Simulation summary

| Compound | Space group | System | Functional | Remark | Result | measured |
|---|---|---|---|---|---|---|
| SnGeSi₂O₈ | Pmmm | - | DFT-PBE | - | hole effective mass (harmonic mean over directions) 1.448 m_0 | - |
| ordered Si₀.₅Ge₀.₅ | R-3m | +1.5% uniaxial strain along [0001], other dimensions held | DFT (LDA) | doubtful: the gap is so narrow that the bands may be inverted | hole effective mass (harmonic mean over directions) 0.143 m_0 | - |
| ordered InSe₀.₅S₀.₅ | R3m | - | PBE+D3 | - | hole effective mass (harmonic mean over directions) 0.214 m_0 | - |
| Sr₂PbSnF₈ | P4mm | - | PBE+D3(BJ) | - | hole effective mass (harmonic mean over directions) 2.250 m_0 | - |
| Sn₂SiGeO₈ | Pmmm | - | DFT-r2SCAN | - | hole effective mass (harmonic mean over directions) 1.448 m_0; relative energy E_rel (reference: Imm2 ordering) 20.48 meV per atom | - |
| Nb2MnCoSb2 | R3m | - | DFT-r2SCAN | - | hole effective mass (harmonic mean over directions) 0.606 m_0 | - |
| Mg2Ge3O8 | P63mc | - | r²SCAN+rVV10 | doubtful | hole effective mass (harmonic mean over directions) 3.767 m_0 | - |
| Ag₂CO₃ (disilver carbonate) | C2/m | at 2.5 GPa | DFT-r2SCAN | doubtful | hole effective mass (harmonic mean over directions) 1.545 m_0 | - |
| SnSi₅C₆ | P3m1 | +2.25% biaxial strain in the (0001) plane | GLLB-SC | - | hole effective mass (harmonic mean over directions) 0.673 m_0 | - |
| Pb2ZrTiO6 | P4/mmm | started as P4/mmm | DFT-r2SCAN | - | hole effective mass (harmonic mean over directions) 0.470 m_0 | - |
| YInAlN₃ | P2₁ | - | DFT-PBE | - | hole effective mass (harmonic mean over directions) 1.880 m_0 | - |
| Pb₂ZrSnO₆ | Pmm2 | - | DFT-r2SCAN | - | hole effective mass (harmonic mean over directions) 0.671 m_0 | - |
| ordered SnS₀.₄Se₁.₆ | P-3m1 | - | PBE+D3(BJ) | - | hole effective mass (harmonic mean over directions) 0.630 m_0 | - |
| GeScSbTe4 | - | sheet | DFT (LDA) | - | hole effective mass (harmonic mean over directions) 0.278 m_0 | - |
| Ta₃NbN₄O₄ | Cm | - | DFT-PBEsol | doubtful | hole effective mass (harmonic mean over directions) 1.144 m_0 | - |
| Li₂MnF₆ (lithium hexafluoromanganate(IV)) | P-3m1 | +2% biaxial strain in the (0001) plane, other dimensions held | DFT-PBEsol | doubtful | hole effective mass (harmonic mean over directions) 5.668 m_0 | - |
| pyrargyrite (silver orthothioantimonite) | - | at 1 GPa | PW91 | - | hole effective mass (harmonic mean over directions) 0.499 m_0 | - |
| tetragonal bismuth(III) oxyiodide | - | - | PBE+D3(BJ) | - | hole effective mass (harmonic mean over directions) 0.624 m_0 | - |
| AlN (aluminium nitride) | P6₃/mmc | +1.5% uniaxial strain along [11-20] | revTPSS | - | hole effective mass (harmonic mean over directions) 0.634 m_0; strain energy 3.046 meV per atom; uniaxial stress (tension positive) 7.715 GPa | - |
| SnGe₄SiN₈ | R3m | - | GLLB-SC | doubtful | hole effective mass (harmonic mean over directions) 0.875 m_0 | - |
| Ge5SnN8 | Pm | -0.5% biaxial strain in the (100) plane | DFT-r2SCAN | doubtful | hole effective mass (harmonic mean over directions) 4.505 m_0 | - |
| GaInY₂N₄ | P2/m | - | DFT-PBE | doubtful | hole effective mass (harmonic mean over directions) 0.686 m_0 | - |
| SnWO5 | I4mm | at 3 GPa | DFT-r2SCAN | doubtful | hole effective mass (harmonic mean over directions) 1.497 m_0 | - |
| WMoSe₂Te₂ | P3m1 | -0.5% biaxial strain in the (0001) plane | optB88-vdW | - | hole effective mass (harmonic mean over directions) 1.109 m_0; strain energy 0.755 meV per atom; mean biaxial stress (tension positive) -1.002 GPa | - |
| β-chromium orthophosphate | - | - | DFT-PBEsol | not the ground state | hole effective mass (harmonic mean over directions) 2.188 m_0; maximum local spin moment 2.795 μ_B | ordered moment = 2.55 μB (for Cr, give or take 0.1, at 5 K, by neutron diffraction, on a powder) |
| WSe₃ (tungsten triselenide) | P4/ncc | - | PBE+D3(BJ) | - | hole effective mass (harmonic mean over directions) 0.571 m_0 | - |
| W₂MoO₉ | Cmmm | +3.38% shear strain between [010] and [100] | DFT-PBEsol | doubtful: the gap is so narrow that the bands may be inverted | hole effective mass (harmonic mean over directions) 1.870 m_0 | - |
| MgSn₃Zn₂O₆ | P3m1 | - | rVV10 | doubtful | hole effective mass (harmonic mean over directions) 3.318 m_0 | - |
| ordered Ta₁.₅Nb₀.₅O₅ | Pmm2 | - | DFT-PBE | - | hole effective mass (harmonic mean over directions) 1.901 m_0 | - |
| ordered Mg₀.₈Zn₀.₂O | I4/m | - | DFT-r2SCAN | doubtful | hole effective mass (harmonic mean over directions) 2.280 m_0 | - |
| In₂Al₃AsSb₄ | Imm2 | - | PBE+D3 | - | hole effective mass (harmonic mean over directions) 0.089 m_0 | - |
| In2Ga2S3Se | P3m1 | - | PBE+D3(BJ) | - | hole effective mass (harmonic mean over directions) 0.404 m_0 | - |